1. theta-Al2O3: AM05 volume 9.5 Å³/atom [measured: volume = 9.37 Å³/atom (diffraction)]
2. GaAl2 (#12): SevenNet-l3i5 (machine-learned potential) volume 17.2 Å³/atom
3. GeSn2N4 (#6): SevenNet-l3i5+D3(BJ) (machine-learned potential) volume 15.1 Å³/atom
4. AgNiIn (#107): DFT (PBEsol) volume 15.7 Å³/atom
5. Cd6SeSTe4 (Cm): Stillinger-Weber (force field) volume 31.2 Å³/atom
6. ordered KBr0.5Cl0.5 (#123): r2SCAN meta-GGA volume 33.7 Å³/atom
7. Mn3Pd3SiGe2 (#189): DFT-LDA volume 13.7 Å³/atom
8. PdSeTe (#29): revTPSS volume 21.6 Å³/atom
9. ScPd5I2 (#139): DFT-LDA volume 19.6 Å³/atom
10. Sn4SeS7 (R3m): PET-OMat-S (machine-learned potential) volume 24.7 Å³/atom
11. Fe4Cu2PtNi (#38): DFT (PBEsol) volume 11.8 Å³/atom
12. ordered Ta0.5Nb0.5C (#166): DFT-LDA volume 10.7 Å³/atom
13. ordered SnPbSe0.5S1.5 (#123): PET-MAD-S 1.6 (machine-learned potential) volume 26.5 Å³/atom
14. BaPbHf2O6 (P4/mmm): revPBE volume 14.9 Å³/atom
15. FeRu3 (#221): PET-OMat-S (machine-learned potential) volume 13.1 Å³/atom
16. CuAu-ordered Ga2SbAs (P-4m2): WC volume 25.7 Å³/atom